Simulation summary

We ran HSE06 hybrid DFT on TaCrN2 in P4/mmm (+4.5% isotropic strain within the (001) plane) and found that its magnetic moment per atom is 0.7 Bohr magnetons per atom.
We ran HSE06 hybrid DFT on MgFe2O4 in I4_1/amd (-2.4% [100] uniaxial strain, lateral dimensions fixed) and found that its magnetic moment per atom is 0.0 Bohr magnetons per atom. As measured, unstrained MgFe2O4 (spinel, Fd-3m) has a saturation moment per atom of 0.157 μB (0 K).
When CrNi6Al in P4/mmm is calculated with revPBE, the magnetic moment per atom is 0.2 Bohr magnetons per atom.
We ran PBE+D3(BJ) on ZrVSe2Te2 in Pm and found that its magnetic moment per atom is 0.2 Bohr magnetons per atom.
When K6RhCrF12 in R-3m is calculated with DFT (PBE), the magnetic moment per atom is 0.1 Bohr magnetons per atom.
When a sheet of HfVS4 (+1% biaxial strain in its plane) is calculated with DFT (PBE), the magnetic moment per atom is 0.2 Bohr magnetons per atom.
When RbMnSb in P4/nmm (+3% isotropic strain within the (001) plane) is calculated with TASK, the magnetic moment per atom is 0.0 Bohr magnetons per atom.
We ran DFT (PBE) on Pb2LaIrO6 in R-3 (remark: doubtful) and found that its magnetic moment per atom is 0.1 Bohr magnetons per atom.
When CsCuVN2 in P-4m2 (in the unit cell of RbCuVN2) is calculated with r2SCAN meta-GGA, the magnetic moment per atom is 0.2 Bohr magnetons per atom.
When Hf2Ni3Si4 in Cmce is calculated with DFT (PBE), the magnetic moment per atom is 0.0 Bohr magnetons per atom.
We ran DFT (PBEsol) on MgFeCr4O8 in Imm2 (+0.75% uniaxial deformation along [100]) and found that its magnetic moment per atom is 0.3 Bohr magnetons per atom.
When ReMo3S8 in P-6m2 is calculated with DFT-LDA, the magnetic moment per atom is 0.0 Bohr magnetons per atom.
We ran WC on Cs2FeGaS4 in C2 (-1.5% isotropic strain within the (001) plane) and found that its magnetic moment per atom is 0.0 Bohr magnetons per atom.
When NiFe in C2/m is calculated with DFT-LDA, the magnetic moment per atom is 1.6 Bohr magnetons per atom. As measured, Fe0.5Ni0.5 (alloy, Fm-3m) has a saturation moment per atom of 1.69 μB (experimental value quoted from Swartzendruber et al.).
When V3Mn3Sn2 in Pm is calculated with DFT (PBE) (remark: doubtful), the magnetic moment per atom is 0.6 Bohr magnetons per atom.
When PbTi2NbO6 in R32 is calculated with DFT (PBE), the magnetic moment per atom is 0.1 Bohr magnetons per atom.
We ran r2SCAN meta-GGA on Ag2VGeO5 in P4/nmm and found that its magnetic moment per atom is 0.1 Bohr magnetons per atom.
When Ba2TiRuO6 in P4/mmm (+1.5% isotropic strain within the (100) plane) is calculated with HSE06 hybrid DFT (remark: doubtful), the magnetic moment per atom is 0.0 Bohr magnetons per atom.
We ran DFT (PBE) on Mn3Ga in Pm-3n and found that its magnetic moment per atom is 0.2 Bohr magnetons per atom. Measurements on Mn3Ga (D0_22, I4/mmm) find a saturation moment per atom of 0.1 μB.
When a nanosheet of VPt2Te6 is calculated with r2SCAN meta-GGA, the magnetic moment per atom is 0.2 Bohr magnetons per atom.
We ran r2SCAN meta-GGA on rhombohedral LaFeO3 in R-3c and found that its magnetic moment per atom is 0.0 Bohr magnetons per atom. Experimentally, LaFeO3 (orthorhombic perovskite, Pnma) has a saturation moment per atom of 0.0088 μB (single crystal, in a saturating field, weak ferromagnetic moment of canted antiferromagnet).
When PtCoAl2 in Fm-3m is calculated with DFT-LDA, the magnetic moment per atom is 0.2 Bohr magnetons per atom.
We ran DFT (PBE) on Mn2SbBi in P-6m2 and found that its magnetic moment per atom is 1.7 Bohr magnetons per atom.
When CoPd in R-3m (in the unit cell of CoCu) is calculated with DFT (PBE), the magnetic moment per atom is 1.0 Bohr magnetons per atom. When unstrained CoPd (alloy, Fm-3m) is measured, the saturation moment per atom is 1.165 μB (magnetic induction).